Computed values

Compound & Space group & System & Method & Remark & Result & measured \\
\hline
ilmenite-type SnMnO3 & - & - & DFT-PBEsol & not the ground state & largest atomic spin magnetic moment 4.436 Bohr magnetons & - \\
HfNbTi2O8 & Pmmm & biaxial ε_∥ = +2%, (100) plane & DFT-PBE & - & largest atomic spin magnetic moment 0.179 Bohr magnetons; E_strained − E_unstrained 8.927 meV/atom; direction-averaged in-plane stress σ_ip (positive for tension) 6.293 GPa & - \\
SbNi3F12 & Im-3m & - & PBE+U & - & largest atomic spin magnetic moment 1.730 Bohr magnetons & - \\
Li4Mn5Sn3O16 & Cm & - & PBE+U & - & largest atomic spin magnetic moment 4.560 Bohr magnetons & - \\
Na4RuIrO6 & C2 & under 2 GPa & vdW-DF-cx & - & largest atomic spin magnetic moment 1.434 Bohr magnetons & - \\
CdMnTe2 & I-42d & - & DFT-PBE & not the ground state & largest atomic spin magnetic moment 4.274 Bohr magnetons; E − E(P-3m1) -121.2 meV/atom & - \\
IrCuF8 & Imm2 & uniaxial [100] strain of -2.25%, laterally clamped & DFT-PBEsol & - & largest atomic spin magnetic moment 1.221 Bohr magnetons; E_strained − E_unstrained 3.333 meV/atom; stress along the uniaxial loading direction (positive for tension) -2.686 GPa & - \\
cubic perovskite SrCoO3 & - & ferromagnetic (111) sheets with alternating magnetization & AM05 & - & largest atomic spin magnetic moment 1.733 Bohr magnetons & SrCoO3 (cubic perovskite, Pm-3m): ordered moment = 2.5 μB (single crystal, for Co, high-pressure synthesis) \\
SrNi2O3 & Pmmn & - & DFT-r2SCAN & - & largest atomic spin magnetic moment 0.840 Bohr magnetons & - \\
Ca2Fe2SiO7 & P2_1 & - & PBE+U & - & largest atomic spin magnetic moment 4.210 Bohr magnetons & - \\
CsLaFeTaO6 & F-43m & - & DFT-r2SCAN & - & largest atomic spin magnetic moment 4.125 Bohr magnetons & - \\
CrFeCoAg & F-43m & lattice fixed to that of CrFeCoZn & DFT (LDA) & doubtful: the cells may be in different spin or electronic states, so their differences needn't come from the stated change & largest atomic spin magnetic moment 2.179 Bohr magnetons & - \\
Cr2RhP2O10 & P2_1/c & - & PBE+U & - & largest atomic spin magnetic moment 2.860 Bohr magnetons & - \\
LaYCr2O6 & R3 & under 7.5 GPa & DFT-PBEsol & - & largest atomic spin magnetic moment 2.171 Bohr magnetons & - \\
Fe3Co2Ni & P4/mmm & +1% axial strain in the [001] direction & DFT (LDA) & - & largest atomic spin magnetic moment 2.559 Bohr magnetons; E_strained − E_unstrained 0.134 meV/atom; stress along the uniaxial loading direction (positive for tension) 0.562 GPa & - \\
ScMnP & I4_1md & - & DFT-PBE & - & largest atomic spin magnetic moment 2.440 Bohr magnetons & - \\
CaZrV2O8 & I-4m2 & - & DFT-r2SCAN & - & largest atomic spin magnetic moment 0.000 Bohr magnetons & - \\
ZnMnSb2 & P4/nmm & - & AM05 & not the ground state & largest atomic spin magnetic moment 3.045 Bohr magnetons & - \\
CdMnSSe & P3m1 & ferromagnetic (10-11) sheets with alternating magnetization & DFT-HSE06 & - & largest atomic spin magnetic moment 4.286 Bohr magnetons & - \\
LiMnAs & P4/nmm & biaxial ε_∥ = +1%, (001) plane & DFT-PBEsol & - & largest atomic spin magnetic moment 3.385 Bohr magnetons; E_strained − E_unstrained 0.891 meV/atom; direction-averaged in-plane stress σ_ip (positive for tension) 1.028 GPa & LiMnAs (P4/nmm): ordered moment = 3.72 μB (for Mn, at 1.6 K, by neutron diffraction, on a powder) \\
Li2Mn3C2 & Pbam & - & DFT-PBE & - & largest atomic spin magnetic moment 1.640 Bohr magnetons & - \\
VCl2 & C2/m & biaxial ε_∥ = +1.5%, (001) plane & PBE+D3(BJ) & - & largest atomic spin magnetic moment 2.396 Bohr magnetons; E_strained − E_unstrained 1.488 meV/atom; direction-averaged in-plane stress σ_ip (positive for tension) 1.137 GPa & - \\
MnCo3Cr8O16 & P-4m2 & - & PBE+U & - & largest atomic spin magnetic moment 4.550 Bohr magnetons & - \\
LiNi & Pm-3m & on the lattice of LiAu & WC & - & largest atomic spin magnetic moment 0.310 Bohr magnetons & - \\